| crystal | symmetry | functional | result | experiment |
|---|---|---|---|---|
| Sr3As4 (strontium arsenide) | Fdd2, #43 | Boltzmann equation in r²SCAN | off-diagonal fraction κOD/κL at 300 K (BTE, r2SCAN) 9.11 %; ratio of maximum to minimum directional lattice thermal conductivity at 300 K from the Boltzmann transport equation with the r2SCAN functional 1.11; lattice thermal conductivity along the least conductive direction at 300 K (BTE, r2SCAN) 1.56 W/(m K); average relative linewidth ⟨Γ/ω⟩ at 300 K from the r2SCAN phonon Boltzmann equation 1.78 %; average lattice thermal conductivity at 300 K from the Boltzmann transport equation with r2SCAN 1.63 W/(m K) | - |
| Ag2Ta4O11 (silver tantalum oxide) | R-3c, #167 | Boltzmann equation in r²SCAN | off-diagonal fraction κOD/κL at 300 K (BTE, r2SCAN) 49.05 %; ratio of maximum to minimum directional lattice thermal conductivity at 300 K from the Boltzmann transport equation with the r2SCAN functional 1.51; lattice thermal conductivity along the least conductive direction at 300 K (BTE, r2SCAN) 1.32 W/(m K); average relative linewidth ⟨Γ/ω⟩ at 300 K from the r2SCAN phonon Boltzmann equation 7.37 %; average lattice thermal conductivity at 300 K from the Boltzmann transport equation with r2SCAN 1.54 W/(m K); r²SCAN κl,avg at T = 300 K and grain size d = 20 nm 1.35 W/(m K) | - |
| BaNb2O3(PO4)2 | R-3c | Boltzmann equation in r²SCAN | off-diagonal fraction κOD/κL at 300 K (BTE, r2SCAN) 32.17 %; lattice thermal conductivity anisotropy κ_max/κ_min at 300 K (r2SCAN) 1.43; lattice thermal conductivity along the least conductive direction at 300 K (r2SCAN) 1.19 W/(m K); mean relative phonon linewidth at 300 K (r2SCAN) 3.7 %; average lattice thermal conductivity at 300 K from the Boltzmann transport equation with r2SCAN 1.53 W/(m K) | - |
| MgBe2Se3 (magnesium beryllium selenide) | Cc, #9 | Boltzmann equation in r²SCAN | off-diagonal fraction κOD/κL at 300 K (BTE, r2SCAN) 0.98 %; ratio of maximum to minimum directional lattice thermal conductivity at 300 K from the Boltzmann transport equation with the r2SCAN functional 1.06; lattice thermal conductivity along the least conductive direction at 300 K (r2SCAN) 18.9 W/(m K); average relative linewidth ⟨Γ/ω⟩ at 300 K from the r2SCAN phonon Boltzmann equation 0.60 %; average lattice thermal conductivity at 300 K from the Boltzmann transport equation with r2SCAN 19.37 W/(m K) | - |
| BiInTe (bismuth indium telluride) | Pnma, #62 | Boltzmann equation in r²SCAN | off-diagonal fraction κOD/κL at 300 K (BTE, r2SCAN) 1.81 %; ratio of maximum to minimum directional lattice thermal conductivity at 300 K from the Boltzmann transport equation with the r2SCAN functional 4.67; lattice thermal conductivity along the least conductive direction at 300 K (BTE, r2SCAN) 0.94 W/(m K); average relative linewidth ⟨Γ/ω⟩ at 300 K from the r2SCAN phonon Boltzmann equation 1.00 %; average lattice thermal conductivity at 300 K (r2SCAN) 2.32 W/(m K) | - |
| Gd6IrO12 (gadolinium iridium oxide) | R-3, #148 | Boltzmann equation in r²SCAN | off-diagonal fraction κOD/κL at 300 K (BTE, r2SCAN) 8.44 %; average relative linewidth ⟨Γ/ω⟩ at 300 K from the r2SCAN phonon Boltzmann equation 2.14 % | - |
| CaZn2P2 | P-3m1 | Boltzmann equation in r²SCAN+rVV10 | off-diagonal fraction κOD/κL at 300 K (BTE, r2SCAN) 1.69 %; ratio of maximum to minimum directional lattice thermal conductivity at 300 K from the Boltzmann transport equation with the r2SCAN functional 1.51; lattice thermal conductivity along the least conductive direction at 300 K (BTE, r2SCAN) 5.30 W/(m K); average relative linewidth ⟨Γ/ω⟩ at 300 K from the r2SCAN phonon Boltzmann equation 2.18 %; isotropically averaged lattice contribution to the thermal conductivity at 300 K (vdW-corrected r2SCAN) 7.09 W/(m K) | thermal conductivity = 3.3 W/(m K) (295 K, experimental lattice thermal conductivity) |
| ordered Cd0.5Zn0.5Te0.25Se0.75 | C2, #5 | Boltzmann equation in r²SCAN | off-diagonal fraction κOD/κL at 300 K (BTE, r2SCAN) 1.98 %; ratio of maximum to minimum directional lattice thermal conductivity at 300 K from the Boltzmann transport equation with the r2SCAN functional 1.04; lattice thermal conductivity along the least conductive direction at 300 K (BTE, r2SCAN) 5.01 W/(m K); average relative linewidth ⟨Γ/ω⟩ at 300 K from the r2SCAN phonon Boltzmann equation 1.75 %; average lattice thermal conductivity at 300 K (r2SCAN) 5.1 W/(m K) | - |
| MnAs2Se4 | C2/m | Boltzmann equation in r²SCAN+rVV10 | off-diagonal fraction κOD/κL at 300 K (BTE, r2SCAN) 15.00 %; average relative linewidth ⟨Γ/ω⟩ at 300 K from the r2SCAN phonon Boltzmann equation 4.00 % | - |
| BaTb2Te4 | Pnma | Boltzmann equation in r²SCAN | off-diagonal fraction κOD/κL at 300 K (BTE, r2SCAN) 10.78 %; ratio of maximum to minimum directional lattice thermal conductivity at 300 K from the Boltzmann transport equation with the r2SCAN functional 2.33; lattice thermal conductivity along the least conductive direction at 300 K (BTE, r2SCAN) 0.92 W/(m K); average relative linewidth ⟨Γ/ω⟩ at 300 K from the r2SCAN phonon Boltzmann equation 1.42 %; average lattice thermal conductivity at 300 K from the Boltzmann transport equation with r2SCAN 1.41 W/(m K); r²SCAN κl,avg at T = 300 K and grain size d = 20 nm 0.743 W/(m K) | - |
| langasite-type Ba3Zn3(TeO6)(PO4)2 | - | Boltzmann equation in r²SCAN | off-diagonal fraction κOD/κL at 300 K (BTE, r2SCAN) 22.36 %; ratio of maximum to minimum directional lattice thermal conductivity at 300 K from the Boltzmann transport equation with the r2SCAN functional 1.71; lattice thermal conductivity along the least conductive direction at 300 K (r2SCAN) 1.25 W/(m K); average relative linewidth ⟨Γ/ω⟩ at 300 K from the r2SCAN phonon Boltzmann equation 4.52 %; average lattice thermal conductivity at 300 K from the Boltzmann transport equation with r2SCAN 1.54 W/(m K) | - |
| TlTaTeO6 | P312 | Boltzmann equation in r²SCAN | off-diagonal fraction κOD/κL at 300 K (BTE, r2SCAN) 7.43 %; ratio of maximum to minimum directional lattice thermal conductivity at 300 K from the Boltzmann transport equation with the r2SCAN functional 6.52; lattice thermal conductivity along the least conductive direction at 300 K (BTE, r2SCAN) 0.46 W/(m K); average relative linewidth ⟨Γ/ω⟩ at 300 K from the r2SCAN phonon Boltzmann equation 2.82 %; average lattice thermal conductivity at 300 K (r2SCAN) 2.1 W/(m K) | - |